Computed values

Task: estimate the DFT (PBE) result for kieserite-type H2NiSeO5.
Answer: volume 10.8 Å³/atom

Q: What does DFT (PBEsol) give for tetragonal tungsten digermanide (WGe2) in No. 139?
A: The formation energy is -0.03 eV/atom.

Task: estimate the DFT (PBE) result for monoclinic NaVP2S7 in No. 5.
Answer: net magnetic moment 0.18 μB/atom

Task: estimate the Tersoff (force field) result for rhombohedral GeSi3 in No. 160 (-2% biaxial strain parallel to (0001)).
Answer: lowest optical phonon at the zone centre (negative if imaginary) 149.0 cm⁻¹

Task: estimate the DFT (PBE) result for TaMoGeSi3 in Amm2 (+1.5% biaxial strain in the (001) plane, other dimensions held).
Answer: density of states within about 0.2 eV of the Fermi level 0.268 states/eV per atom

Task: estimate the DFT (PBEsol) result for hexagonal TaNbP2 in No. 187 (remark: doubtful).
Answer: mean Fermi velocity 3.197 10⁵ m/s

Task: estimate the DFT (LDA) result for tetragonal Ga5Te3S2 in No. 139 (at 2 gigapascals).
Answer: density of states within about 0.2 eV of the Fermi level 0.334 states/eV per atom

Task: estimate the PET-MAD-S 1.6 (machine-learned potential) result for monoclinic Na2LiBi3S6 in No. 10.
Answer: formation energy -0.82 eV/atom

Task: estimate the SCAN result for tetragonal Ag4BaN2 in No. 141.
Answer: density of states within about 0.4 eV of the Fermi level 0.124 states/eV per atom

Q: What does PET-OMat-S (machine-learned potential) give for rhombohedral TaMo3N4 in No. 166 (at 1.5 gigapascals)?
A: The volume is 10.3 Å³/atom.

Task: estimate the DFT (r2SCAN) result for orthorhombic Ru5PdGe2Si in No. 38.
Answer: density of states within about 0.2 eV of the Fermi level 0.743 states/eV per atom

Q: What does DFT (LDA) give for cubic barium bismuthate in No. 225 (remark: doubtful: it includes the strain energy of another functional's geometry)?
A: The formation energy is -2.17 eV/atom.

Task: estimate the DFT (PBEsol) result for tetragonal Ba2HgCuO4 in No. 123 (+2.4% biaxial strain parallel to (100)).
Answer: volume 18.6 Å³/atom

Q: What does mBJ give for LuTaO4 in P-4m2 (remark: doubtful)?
A: The mean electron effective mass is 0.98 m_e.

Task: estimate the PET-OMAD-S (machine-learned potential) result for cubic hafnium oxide (HfO2) in No. 205.
Answer: shear modulus (Hill average) 107.7 GPa, Young's modulus (Hill average) 281.4 GPa, elastic constant C11 418.1 GPa, elastic constant C12 154.1 GPa, elastic constant C44 94.00 GPa and Poisson's ratio (Hill average) 0.306
As measured, HfO2 (P21/c) has a shear modulus of 109.2 GPa (powder, sonic resonance at room temperature) and a Young's modulus of 283.6 GPa (powder, sonic resonance at room temperature). As measured, HfO2 (phase not stated) has a Poisson's ratio of 0.25 (bulk value).

Q: What does DFT (PBE) give for tetragonal WCrO6 in No. 123?
A: The net magnetic moment is 0.03 μB/atom.

Q: What does DFT (PBEsol) give for TiTa6 in R-3 (+2.25% biaxial strain in the (0001) plane)?
A: The density of states within about 0.2 eV of the Fermi level is 1.480 states/eV per atom and the mean in-plane stress, positive in tension is 5.375 GPa.

Task: estimate the DFT (PBEsol) result for triclinic Hf3ZrTi2N6 in No. 2 (+1.6% biaxial strain parallel to (001)) (remark: doubtful: it relaxed to a cell whose proportions differ from the given one's by over 8%).
Answer: density of states within about 0.4 eV of the Fermi level 0.368 states/eV per atom, energy relative to the unstrained cell 8.140 meV/atom and mean in-plane stress, positive in tension 7.302 GPa

Task: estimate the DFT (PBE) result for cubic W2CoSi in No. 216.
Answer: net magnetic moment 0.22 μB/atom

Q: What does PET-MAD-S 1.6 (machine-learned potential) give for TiTa2Nb2Ru5 in P4/mmm?
A: The formation energy is -0.42 eV/atom.

Task: estimate the DFT (PBEsol) result for orthorhombic LiMg14Zr in No. 38.
Answer: volume 22.1 Å³/atom

Task: estimate the DFT (PBE) result for Cu5ZnO6 in P-3m1 (remark: doubtful: it includes the strain energy of another functional's geometry).
Answer: formation energy -0.56 eV/atom

Task: estimate the MACE-MPA-0 (machine-learned potential) result for orthorhombic IrSnO4 in No. 65 ((100) plane strained biaxially by +3%, remaining dimensions unchanged).
Answer: energy relative to the unstrained cell 28.30 meV/atom and mean in-plane stress, positive in tension 11.53 GPa

Task: estimate the DFT (PBEsol) result for rhombohedral Co3NiSi4 in No. 146 (at 4 gigapascals).
Answer: density of states within about 0.2 eV of the Fermi level 0.383 states/eV per atom